{"formula": "Al2Mo3Nb2Ta", "sg": "No. 5", "xc": "hybrid DFT (HSE06)", "average volume per atom [A^3/atom]": 16}
{"formula": "CdNa2Se2SiTe2", "sg": "No. 5", "xc": "DFT (r2SCAN)", "average volume per atom [A^3/atom]": 28}
{"formula": "Cu3BiSe4", "sg": "C2/m", "xc": "PET-OMAD-S (machine-learned potential)", "average volume per atom [A^3/atom]": 20}
{"formula": "Te3Y4", "sg": "No. 166", "xc": "DFT (PBEsol)", "average volume per atom [A^3/atom]": 29}
{"formula": "Ba3Mg2Cu2As4", "sg": "P-3m1", "xc": "hybrid DFT (HSE06)", "average volume per atom [A^3/atom]": 26}
{"formula": "ordered Cd0.25Hg0.75Te", "sg": "No. 38", "xc": "DFT (PBEsol)", "average volume per atom [A^3/atom]": 34}
{"formula": "AsClSe", "sg": "No. 160", "xc": "r2SCAN+D3(BJ)", "average volume per atom [A^3/atom]": 24}
{"formula": "Zr2Ti3VO2", "sg": "Imm2", "xc": "HSE12s", "average volume per atom [A^3/atom]": 14}
{"formula": "AuCu3Li2", "sg": "No. 123", "xc": "hybrid DFT (HSE06)", "average volume per atom [A^3/atom]": 14}
{"formula": "CdHg2STe3Zn", "sg": "No. 38", "case": "(001) biaxial strain, ε = -0.8%", "xc": "hybrid DFT (HSE06)", "average volume per atom [A^3/atom]": 31}
{"formula": "ordered Ta0.5Nb0.5Bi", "sg": "No. 25", "case": "(010) biaxial strain, ε = -1%", "xc": "DFT (PBEsol)", "average volume per atom [A^3/atom]": 22}
{"formula": "Au4Ti", "sg": "No. 87", "xc": "SevenNet-l3i5 (machine-learned potential)", "average volume per atom [A^3/atom]": 18}
{"formula": "Ca2CuP2Pd", "sg": "No. 187", "xc": "vdW-DF-cx", "average volume per atom [A^3/atom]": 19}
{"formula": "CsNbS3", "sg": "Amm2", "xc": "DFT (PBEsol)", "average volume per atom [A^3/atom]": 28}
{"formula": "BeHgS2", "sg": "I-42d", "xc": "DFT (LDA)", "average volume per atom [A^3/atom]": 18}
{"formula": "AlCa2NO2", "sg": "No. 36", "xc": "DFT (PBEsol)", "average volume per atom [A^3/atom]": 14}
{"formula": "As5B2In3", "sg": "No. 44", "xc": "r2SCAN+rVV10", "average volume per atom [A^3/atom]": 21}
{"formula": "CaO6Sc2Ti", "sg": "No. 148", "xc": "SevenNet-0 (machine-learned potential)", "average volume per atom [A^3/atom]": 13}
{"formula": "Mg2Zn6Zr", "sg": "No. 191", "xc": "vdW-DF", "average volume per atom [A^3/atom]": 17}
{"formula": "NbO5V", "sg": "No. 11", "xc": "r2SCAN+D3(BJ)-ATM", "average volume per atom [A^3/atom]": 12}
{"formula": "Al2Ni3Y", "sg": "No. 65", "xc": "DFT (r2SCAN)", "average volume per atom [A^3/atom]": 15}
{"formula": "CGeSi6", "sg": "No. 156", "xc": "PET-MAD-S 1.6 (machine-learned potential)", "average volume per atom [A^3/atom]": 18}
{"formula": "BeCd2Hg2S5", "sg": "No. 44", "xc": "DFT (PBEsol)", "average volume per atom [A^3/atom]": 22}
{"formula": "Al3CuTi2", "sg": "No. 166", "xc": "TM", "average volume per atom [A^3/atom]": 15}
{"formula": "Ag2CdSe4", "sg": "No. 88", "xc": "DFT (r2SCAN)", "average volume per atom [A^3/atom]": 23}
{"formula": "Cd2GeP4Si", "sg": "No. 82", "case": "pressurized to 3 GPa", "xc": "PET-OMat-S (machine-learned potential)", "average volume per atom [A^3/atom]": 21}
{"formula": "CSi3Ti4", "sg": "No. 221", "xc": "DFT (PBEsol)", "average volume per atom [A^3/atom]": 14}
{"formula": "AlNTi2 MAX phase", "case": "-1% [1-100] uniaxial strain", "xc": "MACE-MPA-0 (machine-learned potential)", "average volume per atom [A^3/atom]": 13}
{"formula": "In2Rh", "sg": "No. 140", "xc": "PET-MAD-S 1.6 (machine-learned potential)", "remark": "doubtful", "average volume per atom [A^3/atom]": 21}
{"formula": "C2KPtRb", "sg": "No. 156", "xc": "PET-MAD-S 1.6 (machine-learned potential)", "average volume per atom [A^3/atom]": 25}
{"formula": "Br2Fr2K2O", "sg": "No. 139", "xc": "hybrid DFT (HSE06)", "average volume per atom [A^3/atom]": 38}
{"formula": "wurtzite MgTe", "sg": "P63mc", "observed": "volume = 33.00 Å³/atom (diffraction)", "xc": "PET-MAD-S 1.6 (machine-learned potential)", "average volume per atom [A^3/atom]": 34}